Computed values

DFT-HSE06 run on Al2ScYN4 (R3m, rhombohedral) finished: calculated E_g (direct) = 2.305 eV
DD-r²SCANH run on wurtzite ZnTe (P63mc), +1.2% biaxial strain in the (10-10) plane finished: calculated E_g (direct) = 2.407 eV; vs observed: ZnTe (P63mc): band gap 2.3 eV (nanostructure, micro-photoluminescence of single nanowires at room temperature)